NaLiNi(PO4)F (P21/c): theory against experiment

Volume
- calculated, r²SCAN+U: 10.55 Å³/atom
- lab: 10.54 Å³/atom (293 K, diffraction)